We ran MACE-MPA-0 (machine-learned potential) on Co2TeSeS2 (P21, No. 4) (2 + 2 superlattice) and found that its G_VRH is 59.28 GPa, its E_VRH is 150.0 GPa, its isotropic Poisson ratio (VRH) is 0.265, its longitudinal sound velocity v_l (polycrystalline) is 5.337 km/s, its transverse elastic wave velocity in the polycrystal is 3.016 km/s and its θ_D^el is 392.3 K. We ran DFT-r2SCAN on wurtzite ZnO and found that its G_VRH is 42.00 GPa, its E_VRH is 115.2 GPa, its C11 is 209.9 GPa, its C12 is 128.8 GPa, its C13 is 113.2 GPa and its C33 is 221.0 GPa. Measurements on it find a shear modulus of 45.6 GPa (ceramic, pore-free), a Young's modulus of 127 GPa, a C11 of 209.7 GPa (single crystal, 300 K), a C12 of 121 GPa (wurtzite), a C13 of 105.1 GPa (single crystal) and a C33 of 218 GPa (zincite, single crystal, 298 K). When FeCoNiPt (Pmm2, No. 25) (1 + 1 superlattice) is calculated with LDA (VWN), the theoretical VBM–CBM gap is 0.00 eV. When Co2TiSi2 (I4/mmm) is calculated with revTPSS, the density of electronic states g(E) within roughly 0.4 eV on either side of the Fermi level is 0.594 states/eV per atom. We ran SevenNet-l3i5 (machine-learned potential) on Sc2Hf4AsP (Amm2, No. 38) (1 + 1 superlattice) and found that its θ_D^el is 249.2 K. When TiNbAl2 (P4/mmm, No. 123) (1 + 1 superlattice) is calculated with BEEF-vdW, the volume is 16.5 A^3/atom. We ran r2SCAN+D3(BJ)-ATM on ε-Cu3Sn (Pmmn, No. 59) (remark: doubtful: it includes the strain energy of another functional's geometry) and found that its formation energy from the elements is 0.02 eV per atom. Experiment gives it a formation enthalpy of -32.8 kJ/mol (orthorhombic Cu3Ti type). We ran SOGGA on Zn2CrWN4 (P3m1, No. 156) (1 + 1 superlattice) and found that its volume is 9.8 A^3/atom. We ran DFT (LDA) on Hf4Co2NiPd (Pmm2, No. 25) (2 + 2 superlattice) (remark: doubtful: it includes the strain energy of another functional's geometry) and found that its formation energy from the elements is -0.53 eV per atom. We ran DFT (LDA) on Ba2HFI2 (P21/m) (2 + 2 superlattice) and found that its formation energy from the elements is -2.53 eV per atom. When tetragonal MoGe2 is calculated with DFT (LDA), the volume is 14.5 A^3/atom. As measured, MoGe2 (Pnma) has a volume of 15.65 Å³/atom (diffraction). When HfSb2 (P4/nmm, No. 129) is calculated with vdW-DF-cx (remark: doubtful: it includes the strain energy of another functional's geometry), the formation energy from the elements is -0.40 eV per atom. We ran MACE-MPA-0 (machine-learned potential) on Fe2Co4AlGa (P4/nmm, No. 129) (2 + 2 superlattice) and found that its formation energy from the elements is -0.29 eV per atom. We ran GFN1-xTB (tight binding) on ordered Si0.5Sn0.5 (F-43m, No. 216) and found that its G_VRH is 23.60 GPa, its E_VRH is 63.04 GPa, its C11 is 85.35 GPa, its C12 is 53.26 GPa, its C44 is 30.56 GPa and its isotropic Poisson ratio (VRH) is 0.336. When MgAlGaSe4 (P222, No. 16) (1 + 1 superlattice) is calculated with PET-OMAD-S (machine-learned potential), the G_VRH is 20.46 GPa, the E_VRH is 52.50 GPa, the largest normal-mode wavenumber at the simulation cell's Brillouin-zone center is 374.7 cm-1, the isotropic Poisson ratio (VRH) is 0.283, the longitudinal sound velocity v_l (polycrystalline) is 4.022 km/s and the transverse elastic wave velocity in the polycrystal is 2.212 km/s. When Ti6CN2 (P-31m) is calculated with DFT-r2SCAN, the theoretical VBM–CBM gap is 0.00 eV. When YNi (P63/mmc, No. 194) is calculated with r2SCAN+rVV10, the density of electronic states g(E) within roughly 0.4 eV on either side of the Fermi level is 0.597 states/eV per atom. When YSn (Cmcm) is calculated with DFT-r2SCAN, the volume is 27.5 A^3/atom. When MnFePtNi3 (Pmmm, No. 47) (1 + 1 superlattice) is calculated with DFT-r2SCAN, the theoretical VBM–CBM gap is 0.00 eV. We ran DFT-PBEsol on hcp Cu (P63/mmc) and found that its theoretical VBM–CBM gap is 0.00 eV. In the lab, Cu (Fm-3m) shows a band gap of 0 eV (a metal, no gap). We ran DFT (LDA) on Ir2Rh4Al3Ga3 (Pmmm, No. 47) (1 + 1 superlattice) (remark: doubtful: it includes the strain energy of another functional's geometry) and found that its formation energy from the elements is -0.83 eV per atom. When ordered Mo0.5W0.5N2 (P-6m2, No. 187) (1 + 1 superlattice) is calculated with DFT-PBEsol, the formation energy from the elements is -0.53 eV per atom. We ran DFT-PBEsol on BeAlGaTe4 (I-4, No. 82) (1 + 1 superlattice) and found that its formation energy from the elements is -0.34 eV per atom. We ran DFT-HSE06 on LiSeAsS (Pm, No. 6) and found that its threshold energy for strong absorption (10 per micrometer) is 0.652 eV, its real part of the complex refractive index at 589 nm is 2.389, its real part of the complex refractive index at 193 nm is 2.083 and its optical constant k at λ = 193 nm is 1.842.